| compound | space group | system | functional | remark | result | lab value |
|---|---|---|---|---|---|---|
| Ge6O | P-31m | - | HSE06 hybrid DFT | - | theoretical energy gap 0.00 eV | - |
| Sn2Zr2S7Se | P3m1 | - | r²SCAN+rVV10 | - | absorption edge at α = 10 μm⁻¹ 1.926 eV; spectral reflectance at 589 nm 34.84 %; real part of the complex refractive index at 589 nm 3.648; extinction coefficient at 589 nm 0.888; real part of the complex refractive index at 193 nm 2.234; extinction coefficient at 193 nm 2.166 | - |
| Ga7N2As3Sb2 | R3m | at 1 GPa | r2SCAN meta-GGA | - | volume strain εV -1.328 % | - |
| Hg2Cd3Te5 | R3m | (11-20)-plane biaxial strain: +1% | HSE06 hybrid DFT | - | theoretical smallest valence-to-conduction band gap at the same k-point 0.627 eV; strain energy per atom 1.345 meV per atom; ⟨σ∥⟩ (tension positive) 0.682 GPa | - |
| Ca4Ni4Pb | C2/m | - | MACE-MPA-0 (machine-learned potential) | - | atomic volume 22.3 Å³ per atom | - |
| ThSi2-type BaGe2 | - | - | r2SCAN meta-GGA | - | formation enthalpy -0.58 eV atom⁻¹ | - |
| Pb4CdS4Se | R3m | - | r2SCAN meta-GGA | - | atomic volume 25.9 Å³ per atom | - |
| ZrNbGa | I4/mmm | - | r2SCAN meta-GGA | - | unit-cell parameter a 3.855 Å; length of lattice vector c 15.23 Å; density ρ 7.451 g/cm3; average distance from each atom to its closest neighbor 2.780 Å; shortest Nb nearest-neighbour distance 2.726 Å; longest center-to-vertex distance in the Nb coordination polyhedron 2.811 Å | - |
| LaIn2 | Cmmm | in the CeIn2 lattice | DFT (PBEsol) | - | GH 38.20 GPa; modulus of elasticity (Hill average) 97.87 GPa; VRH Poisson's ratio 0.281; isotropic aggregate VP 3.950 km/s; polycrystalline transverse sound velocity 2.180 km/s; Debye temperature ΘD from the average sound velocity 246.1 K | - |
| TiTaRe3 | Fmm2 | (001)-plane biaxial strain: -2.4% | r2SCAN meta-GGA | - | DOS near EF (about ±0.2 eV) 0.548 states/eV per atom; strain energy per atom 28.10 meV per atom; ⟨σ∥⟩ (tension positive) -12.51 GPa | - |
| WGe2 | P6222 | - | DFT (PBEsol) | - | atomic volume 15.0 Å³ per atom | - |
| HfNbS4 | P-3m1 | - | rVV10 | - | DOS near EF (about ±0.4 eV) 0.377 states/eV per atom; GH 28.04 GPa; modulus of elasticity (Hill average) 69.20 GPa; single-crystal elastic constant C11 142.2 GPa; single-crystal elastic constant C12 30.56 GPa; single-crystal elastic constant C13 12.68 GPa | - |
| CrCo7 | P4/mmm | (001)-plane biaxial strain: +1.5% | DFT (PBEsol) | doubtful | theoretical energy gap 0.00 eV | - |
| Mo2NiAs | P21/m | - | MACE-MPA-0 (machine-learned potential) | - | lowest zone-centre optic mode frequency (negative when imaginary) 30.54 1/cm | - |
| spinel CoFe2O4 | - | - | r2SCAN meta-GGA | - | atomic volume 10.7 Å³ per atom | - |
| TaCo2 | I41/amd | - | PET-OMat-S (machine-learned potential) | - | atomic volume 12.8 Å³ per atom | TaCo2 (Fd-3m): volume 12.59 Å³/atom (diffraction) |
| Zn2LaAuTe4 | P2/m | - | DFT (PBEsol) | - | DOS near EF (about ±0.2 eV) 0.297 states/eV per atom | - |
| CaPdF5 | Immm | - | DFT (PBEsol) | - | atomic volume 15.4 Å³ per atom | - |
| TaPdCuIn | F-43m | - | r2SCAN meta-GGA | - | bulk modulus B 174 GPa | - |
| FeCo8 | I4/mmm | - | PET-OMat-S (machine-learned potential) | - | formation enthalpy 0.01 eV atom⁻¹ | - |
| In5GaAl2N4Sb4 | Pm | - | PET-MAD-S 1.6 (machine-learned potential) | - | lowest zone-centre optic mode frequency (negative when imaginary) 31.78 1/cm | - |
| Mg2Cd2Se3Te | C2 | - | r2SCAN meta-GGA | - | atomic volume 29.1 Å³ per atom | - |
| LaAu2Li2 | I4/mmm | -0.8% biaxial strain in the (001) plane | DFT (PBEsol) | - | DOS near EF (about ±0.2 eV) 0.478 states/eV per atom; strain energy per atom 0.752 meV per atom; ⟨σ∥⟩ (tension positive) -0.762 GPa | - |
| Rb3K2LiAs2 | R-3m | - | HSE06 hybrid DFT | - | bulk modulus B 15 GPa | - |